{"compound": "monoclinic LaNBr", "space_group": "C2/m, no. 12", "method": "r2SCAN+rVV10", "shear modulus [GPa]": 20, "Young's modulus [GPa]": 51}
{"compound": "trigonal Ta3C2Te2", "space_group": "P-3m1, no. 164", "method": "r2SCAN+rVV10", "volume [Å³ per atom]": 16.9}
{"compound": "hexagonal VInCl3", "space_group": "P6_3/mmc, no. 194", "method": "r2SCAN+rVV10", "magnetic moment [μB per atom]": 0.00}
{"compound": "Li3BeO(PO4)", "space_group": "Pna21", "method": "r²SCAN", "density [g/cm³]": 2.62, "energy above competing phases [meV/atom]": 59, "cohesive energy [eV/atom]": 5.22}
{"compound": "cubic Pt3U3Sb4", "space_group": "I-43d, no. 220", "method": "GGA-PBE", "formation energy [eV per atom]": -0.60}
{"compound": "hexagonal RuCsO3", "space_group": "P6_3/mmc, no. 194", "method": "a learned potential, on a structure that the potential relaxed and DFT didn't", "volume by a learned potential, on a structure that it relaxed and DFT didn't [Å³ per atom]": 17.13, "formation energy by a learned potential, on a structure that it relaxed and DFT didn't [eV per atom]": -1.282, "energy above rivals by a learned potential, on a structure that it relaxed and DFT didn't [meV per atom]": 23}
{"compound": "orthorhombic CuLi5SbAs", "space_group": "Pmma, no. 51", "method": "HSE06", "theoretical band gap [eV]": 0.25}
{"compound": "tetragonal BeLi3F5", "space_group": "P-42_1m, no. 113", "method": "TASK", "theoretical excess of the least direct gap over the band gap in TASK [eV]": 0.02}
{"compound": "orthorhombic Ir2Cr5Si", "space_group": "Pmm2, no. 25", "method": "GGA-PBE", "theoretical band gap [eV]": 0.00}
{"compound": "monoclinic MnCo2ZnO4", "space_group": "Pm, no. 6", "method": "r2SCAN+U+rVV10", "largest atomic moment [μB]": 3.97, "magnetisation [T]": 0.12, "lead of parallel spins over the best other order [meV per magnetic atom]": -89}
{"compound": "tetragonal CoMnSrGe2", "space_group": "P4/nmm, no. 129", "method": "r²SCAN", "volume [Å³ per atom]": 18.9}
{"compound": "CrTi2O6", "space_group": "P42/mnm", "method": "GGA-PBE", "volume [Å³ per atom]": 10.3}
{"compound": "CaCd2MnTe4", "space_group": "Pmn21", "method": "r2SCAN+rVV10", "density [g/cm³]": 4.81, "energy above competing phases [meV/atom]": 105, "cohesive energy [eV/atom]": 3.07}
{"compound": "orthorhombic V4NaO10", "space_group": "Pna2_1, no. 33", "method": "r2SCAN+U", "remark": "the magnetic order is undecided", "largest atomic moment [μB]": 0.71, "magnetisation [T]": 0.07}
{"compound": "orthorhombic MnCrB2", "space_group": "Amm2, no. 38", "method": "r²SCAN", "volume [Å³ per atom]": 8.4}
{"compound": "Ca2NiPt", "space_group": "Fm-3m", "method": "r²SCAN", "magnetic moment [μB per atom]": 0.00}
{"compound": "monoclinic GaRa2F7", "space_group": "C2/m, no. 12", "method": "r2SCAN+rVV10", "formation energy [eV per atom]": -3.67}
{"compound": "rhombohedral ordered K0.5Na0.5YTe2", "space_group": "R-3m, no. 166", "method": "r2SCAN+rVV10", "volume [Å³ per atom]": 33.0}
{"compound": "orthorhombic BaSi2O5", "space_group": "Cmc2_1, no. 36", "method": "GGA-PBE", "formation energy [eV per atom]": -2.86, "measured": "BaSi2O5 (Pnma): formation enthalpy = -2553 kJ/mol (298 K, calorimetry)"}
{"compound": "Lu4C3", "space_group": "Pm-3m", "method": "r²SCAN", "density [g/cm³]": 10.57, "energy above competing phases [meV/atom]": 136, "cohesive energy [eV/atom]": 6.10, "states at Fermi level [per eV per atom]": 0.56}
{"compound": "orthorhombic UO3", "space_group": "Cmmm, no. 65", "method": "r2SCAN+rVV10", "bulk modulus [GPa]": 89}
{"compound": "orthorhombic AlAsO4", "space_group": "Cmcm, no. 63", "method": "r²SCAN", "volume [Å³ per atom]": 10.5, "measured": "AlAsO4 (P3121): volume = 13.66 Å³/atom (diffraction)"}
{"compound": "hexagonal TiH", "space_group": "P6_3/mmc, no. 194", "method": "r²SCAN", "remark": "the magnetic order is undecided", "largest atomic moment [μB]": 0.29, "magnetisation [T]": 0.32, "size of the spin polarisation at Fermi level [%]": 10, "lead of parallel spins over the best other order [meV per magnetic atom]": 2}
{"compound": "VO2(M)", "method": "GGA-PBE", "density [g/cm³]": 4.62, "energy above competing phases [meV/atom]": 27, "cohesive energy [eV/atom]": 6.22, "states at Fermi level [per eV per atom]": 0.44, "measured": "density = 4.65 g/cm³, cohesive energy = 5.96 eV per atom (heats of formation)"}
{"compound": "orthorhombic NiNa2O2", "space_group": "Cmc2_1, no. 36", "method": "GGA-PBEsol", "density [g/cm³]": 3.88}
{"compound": "NiAs-type CrSe", "space_group": "P63/mmc", "method": "r²SCAN", "density [g/cm³]": 5.65, "cohesive energy [eV/atom]": 3.69, "states at Fermi level [per eV per atom]": 0.313, "measured": "density = 6.1 g/cm³ (hexagonal, 298 K)"}
{"compound": "tetragonal CrFe3Sr4O8", "space_group": "I4/mmm, no. 139", "method": "r²SCAN", "density [g/cm³]": 5.30, "energy above competing phases [meV/atom]": 88, "cohesive energy [eV/atom]": 5.27, "states at Fermi level [per eV per atom]": 0.03}
{"compound": "rhombohedral Nb5Gd2Ca3N10", "space_group": "R-3m, no. 166", "method": "PBEsol, at 300 K with vibrations", "volume at 300 K with vibrations by PBEsol [Å³ per atom]": 12.12}
{"compound": "monoclinic MoFe3Li2O6", "space_group": "Cm, no. 8", "method": "r2SCAN+U", "largest atomic moment [μB]": 3.93, "magnetisation [T]": 0.00, "lead of parallel spins over the best other order [meV per magnetic atom]": -20.8}
{"compound": "monoclinic SnCu3Mn5Ti", "space_group": "Cm, no. 8", "method": "r2SCAN+rVV10", "largest atomic moment [μB]": 3.74}
{"compound": "CsInO2", "space_group": "R-3m", "method": "r²SCAN", "density [g/cm³]": 6.84, "energy above competing phases [meV/atom]": 46, "cohesive energy [eV/atom]": 3.82}
{"compound": "orthorhombic Ga2IrEu", "space_group": "Cmcm, no. 63", "method": "r²SCAN", "theoretical band gap [eV]": 0.00}